Al31C16SbSe8S8 in P1 by r2SCANh -> atomic volume 15.9 Å³ per atom
RbVMo2O8 in P-3m1 by r2SCAN+U -> atomic volume 17.6 Å³ per atom
monoclinic SrLaO2(O2) in Cm, monoclinic by r2SCAN+rVV10 -> atomic volume 16.3 Å³ per atom
triclinic CuNbO3F in P-1, triclinic by r2SCANh -> atomic volume 12.4 Å³ per atom [experiment: volume 12.44 Å³/atom (diffraction)]
Ti2CuSi4 in Cmcm by DFT (r2SCAN) -> atomic volume 13.8 Å³ per atom
tetragonal Mg2MnIr5B2 in P4/mbm, tetragonal by DFT (r2SCAN) -> atomic volume 12.9 Å³ per atom
triclinic Bi17Sc6GaO36 in P1, triclinic by r2SCANh -> atomic volume 15.7 Å³ per atom
Ir4Ge in Cmmm by DFT (r2SCAN) -> atomic volume 15.3 Å³ per atom
BaAl2Ge2 in P-3m1 by DFT (r2SCAN) -> atomic volume 24.8 Å³ per atom [experiment: BaAl2Ge2 (I4/mmm): volume 23.56 Å³/atom (diffraction)]
cubic Hg4SeS3 in P-43m, cubic by r2SCAN+rVV10 -> atomic volume 26.4 Å³ per atom
BiInSe3 in R3m by r2SCAN+rVV10 -> atomic volume 27.2 Å³ per atom
orthorhombic BaGe2O5 in Cmce, orthorhombic by HSEsol -> atomic volume 11.9 Å³ per atom
double perovskite Sr2MgUO6 by DFT (r2SCAN) -> atomic volume 13.8 Å³ per atom
orthorhombic Zr2TaC3 in Pnma, orthorhombic by DFT (r2SCAN) -> atomic volume 12.3 Å³ per atom
tetragonal IrZn4 in I4/m, tetragonal by DFT-PBEsol -> atomic volume 13.6 Å³ per atom
triclinic Ba3Bi2RuO9 in P-1, triclinic by r2SCAN+rVV10 -> atomic volume 15.5 Å³ per atom